Within GGA-PBEsol, Ag$_4$OS (space group P$\bar{4}$3m, #215) is found to have a volume of 21 Å3/atom.
Within GGA-PBEsol, RbLiTa$_2$O$_6$ (space group Pmm2, #25) (remark: doubtful) is found to have a hole effective mass (harmonic mean over directions) of 1.713 m0.
ScIn2AlO6 (space group R3) was studied in SevenNet-l3i5 (machine-learned potential) (remark: without LO-TO splitting), where its highest phonon wavenumber at q = 0 (without LO–TO splitting) equals 620 cm^-1.
Measurements on unstrained ErZn5 (P6/mmm) find a = 5.388, c = 4.185 Å (diffraction). ErZn5 (space group P6/mmm) (-1% uniaxial strain along [0001]) was studied in GGA-PBE, where its lattice constant c equals 4.193 angstrom.
Within PET-MAD-S 1.6 (machine-learned potential), Hf$_4$Al$_2$CN (space group P$\bar{3}$m1, #164) (+1% biaxial strain in the (0001) plane) is found to have a volume of 16 Å3/atom.
Cu$_4$InGa$_3$O$_8$ (space group C2/m, #12) (+0.8% biaxial strain in the (001) plane) was studied in LDA, where its calculated E$_g$ equals 0.9 eV.
Within GGA-PBE, a sheet of SnBiSbSe$_4$ is found to have a calculated E$_g$^dir of 0.802 eV.
Fe$_3$NiB$_4$ (space group Imm2, #44) (+2.4% biaxial strain in the (010) plane) was studied in GGA-PBEsol, where its net magnetization equals 0.4 Bohr magnetons per atom.
Within PBE+D3(BJ), NbWS$_4$ (space group P$\bar{6}$m2, #187) (+1.5% biaxial strain in the (0001) plane) is found to have a lowest q = 0 optical phonon frequency ν$_{opt}$ (minus sign if imaginary) of 26.36 cm^-1.
In2AsN (space group P-4m2) (-1% biaxial strain in the (001) plane) was studied in r2SCAN+rVV10, where its strain energy equals 1.467 meV per atom and its mean biaxial stress (tension positive) equals -0.964 GPa.
Within GGA-PBE, InFeO3 (space group R32) (+1.5% uniaxial strain along [0001]) is found to have a net magnetization of 0.0 Bohr magnetons per atom.
Pt$_3$PdGeSi$_3$ (space group Pm, #6) (+3% biaxial strain in the (100) plane) was studied in SevenNet-0 (machine-learned potential), where its volume equals 16 Å3/atom.
Within PET-OMat-S+D3(BJ) (machine-learned potential), In$_2$Al$_3$As$_5$ (space group R3m, #160) (-3% biaxial strain in the (0001) plane) is found to have a volume of 24 Å3/atom.
In the lab, In2O3 (Ia-3) shows an optical gap of 3.75 eV (direct, undoped). In$_2$O$_3$ (indium oxide) (space group Pnma, #62) was studied in r²SCAN, where its calculated E$_g$^dir equals 0.903 eV.
Within GGA-PBE, TiVO$_4$ (space group Pc, #7) is found to have a minimum first-shell distance around V of 1.839 angstrom and a largest V–ligand distance in the first coordination shell of 2.039 angstrom.
In$_3$PAs$_2$ (space group I$\bar{4}$m2, #119) was studied in MACE-MPA-0 (machine-learned potential), where its K$_0$ equals 58 GPa.
Within GGA-PBE, Ta$_3$NbC$_4$ (space group Pm$\bar{3}$m, #221) (+2.4% biaxial strain in the (001) plane) (remark: without LO-TO splitting) is found to have a highest phonon wavenumber at q = 0 (without LO–TO splitting) of 629 cm^-1.
Rb$_2$CdFeF$_6$ (space group P4/mmm, #123) was studied in PBE+U, where its max. atomic spin moment m$_s$ equals 3.770 Bohr magnetons.
B$_2$NP (space group P3m1, #156) was studied in PET-OMat-S (machine-learned potential), where its elastic tensor component C$_{44}$ equals 163.1 GPa.
Be$_3$ZnSe$_4$ (space group R3m, #160) (on the lattice of Be3ZnS4) was studied in GGA-PBEsol, where its lowest q = 0 optical phonon frequency ν$_{opt}$ (minus sign if imaginary) equals 43.03 cm^-1, its relative permittivity ε$_r$ (electronic contribution, averaged over directions) equals 6.644, its n$_{avg}$ (long-wavelength limit, mean over directions) equals 2.578 and its double refraction (n$_e$ − n$_o$) equals 0.039.
Within HSE06@PBE, a sheet of GeBi2Te4 (-0.5% uniaxial strain in its plane, at right angles to a shortest lattice vector) (remark: doubtful) is found to have a valence band maximum below the vacuum level of 4.8 eV.
A sheet of ScTeCl (+2% uniaxial strain along a shortest lattice vector, other dimensions held) was studied in r²SCAN, where its hole effective mass (harmonic mean over directions) equals 1.694 m0, its strain energy equals 0.605 meV per atom and its σ$_{2D}$ (uniaxial, tensile positive) equals 0.311 N/m.
Experimentally, unstrained TaV2 (Fd-3m) has a volume of 15.29 Å³/atom (diffraction). Within revPBE, C15 Laves phase TaV$_2$ (+3.6% biaxial strain in the (001) plane) is found to have a volume of 16 Å3/atom.
Ge$_4$SSe$_2$Te (space group Pm, #6) was studied in rVV10, where its lowest q = 0 optical phonon frequency ν$_{opt}$ (minus sign if imaginary) equals 22.48 cm^-1.
GeSiO$_4$ (space group Cmmm, #65) (at 4 GPa) was studied in GGA-PBE, where its ε$_s$ equals 13.
Within SevenNet-0 (machine-learned potential), MnPtGa (space group P6$_3$/mmc, #194) (-2.4% biaxial strain in the (0001) plane, other dimensions held) is found to have a strain energy of 22.02 meV per atom and a mean biaxial stress (tension positive) of -10.53 GPa.
HfGe$_2$SiO$_8$ (space group P3, #143) was studied in GGA-PBEsol, where its E$_f$ equals -2.4 eV atom⁻¹.
Within GGA-PBE, KCa4AsO3 (space group P-6m2) (-1% biaxial strain in the (10-10) plane) is found to have a calculated E$_g$^dir of 1.599 eV.
HfZr$_3$O$_8$ (space group P$\bar{4}$2m, #111) (-2% biaxial strain in the (110) plane) was studied in GGA-PBEsol, where its lattice parameter a equals 5.057 angstrom, its lattice constant c equals 5.061 angstrom, its D$_{calc}$ equals 7.448 g/cm3 and its mean nearest-neighbour distance equals 2.064 angstrom.
InGa$_2$AlSb$_4$ (space group Pmm2, #25) (-0.75% biaxial strain in the (100) plane) was studied in SevenNet-0 (machine-learned potential), where its strain energy equals 0.680 meV per atom and its mean biaxial stress (tension positive) equals -0.457 GPa.
Mo$_3$NbSe$_8$ (space group Pmm2, #25) was studied in LDA, where its E$_f$ equals -0.8 eV atom⁻¹.
ZrNbCN (space group R3m, #160) (+2% biaxial strain in the (0001) plane, other dimensions held) was studied in GGA-PBEsol (remark: doubtful), where its strain energy equals 18.14 meV per atom.